Computed values

## Al2 Ga1 In1 N4 (I-4), at 10 GPa
PET-MAD-S 1.6 (machine-learned potential) results
volume: 11 Å³ per atom

## Au3 Cu1 Sn4 (Pmma), +3% uniaxial strain along [001]
DFT (PBEsol) results
volume: 22 Å³ per atom

## Al1 N4 Sc2 Y1 (Cccm)
PET-OMAD-S (machine-learned potential) results
volume: 11 Å³ per atom

## ordered W0.5Mo0.5O3 (P4mm), at 1.5 GPa
DFT (PBE) results
volume: 14 Å³ per atom

## CuBr2 (copper(II) bromide) (P-3m1)
vdW-DF2 results
volume: 26 Å³ per atom
experiment: CuBr2 (C2/m): volume = 25.58 Å³/atom (293 K, diffraction)

## ordered In0.25Ga0.75Sb (R3m)
DFT-LDA results
volume: 29 Å³ per atom

## As2 Ga5 P1 Sb2 (R3m), at 3 GPa
PET-OMAD-S (machine-learned potential) results
volume: 23 Å³ per atom

## Al1 As2 Cl2 Nb1 (P2/m)
r2SCAN+D3(BJ) results
volume: 21 Å³ per atom

## 10H-zinc sulfide, at 3 GPa
Stillinger-Weber (force field) results
volume: 19 Å³ per atom
experiment: ZnS (10-layer polytype, P63mc) at ambient pressure: volume = 19.76 Å³/atom (diffraction)

## yavapaiite-type BaMoP2O8, +0.8% biaxial strain in the (001) plane
DFT (PBEsol) results
volume: 14 Å³ per atom
experiment: unstrained BaMoP2O8 (C2/m): volume = 14.06 Å³/atom (diffraction)

## La3AgGeS7 (P63)
DFT (r2SCAN) results
volume: 23 Å³ per atom

## Mo2 N4 W1 Zr1 (P-3m1), +2.4% biaxial strain in the (0001) plane
DFT (PBE) results
volume: 11 Å³ per atom

## cubic PbZrO3 (Pm-3m)
DFT (PBE) results
volume: 15 Å³ per atom
experiment: PbZrO3 (Pbam): volume = 14.25 Å³/atom (300 K, diffraction)

## Rb2SiF6 (Fm-3m), -1% uniaxial strain along [111]
PET-MAD-S 1.6 (machine-learned potential) results
volume: 16 Å³ per atom

## rock-salt barium selenide (Fm-3m)
AM05 results
volume: 36 Å³ per atom
experiment: volume = 35.94 Å³/atom (diffraction)

## PbSiCSn (P3m1)
rev-vdW-DF2 results
volume: 21 Å³ per atom